DFT results

Task: estimate the DFT (r2SCAN) result for RbFeF4 (P4/mmm).
Answer: volume per atom 16.1 Å3/atom
In the lab, RbFeF4 (Pbcm) shows a volume of 15.30 Å³/atom (diffraction).

Q: What does DFT (r2SCAN) give for NiSbO4 (I4_1md)?
A: The volume per atom is 10.5 Å3/atom.